Computed values

1. In2GaAlSb4 [Cm], (010) surface, 4.5 Å film: r²SCAN electron affinity 3.72 eV
2. Ba$_{2}$TiPbO$_{6}$ [P4mm]: HSE06 theoretical band gap 2.17 eV
3. Na3BiO4 [I-42m], (100) surface, 5.2 Å film: r²SCAN theoretical band gap 2.21 eV; vs experiment: bulk Na3BiO4 (monoclinic, P2/c): band gap = 2.61 eV (powder)
4. Cs$_{3}$Rb$_{3}$Cl$_{3}$IBr$_{2}$ [Cmm2], (1 0 0) facet, d$_{slab}$ = 8.7 Å: PBE ionization energy 4.65 eV
5. TaNbAs$_{2}$ [Imm2]: PET-MAD-S 1.6 (machine-learned potential) formation energy -0.71 eV per atom
6. Li$_{2}$AgSb [Cmcm], (1 0 0) facet, d$_{slab}$ = 4.0 Å: HSE06@PBE (remark: doubtful: the step to a band edge, which was taken from another method's bands, may not hold here) electron affinity 2.73 eV
7. rutile-type silica, (1 0 0) facet, d$_{slab}$ = 8.5 Å: HSE06@PBE ionization energy 10.04 eV; vs experiment: SiO2 (amorphous): ionisation energy = 9.4 eV
8. ScGaN$_{2}$ [P3m1], (11-20) facet, d$_{slab}$ = 10.1 Å: PW91 electron affinity 2.47 eV
9. Pb$_{4}$Hf$_{2}$ZrNbO$_{12}$ [I4/mmm]: PBE theoretical band gap 0.00 eV
10. Ba$_{2}$SrPt$_{3}$Sb$_{3}$ [R32]: PET-OMat-S (machine-learned potential) volume 29.5 Å³ per atom
11. Mo4S4Se3Te [P3m1], Bi substituting for Mo (site 1 of 4), 1 in 12: PBE+D3(BJ) substitution energy 4.43 eV
12. CaF2 [Fm-3m], La substituting for Ca, 1 in 8: HSEsol (remark: doubtful) net spin moment of the cell 1 μB, largest spin moment on one atom 0.144 μB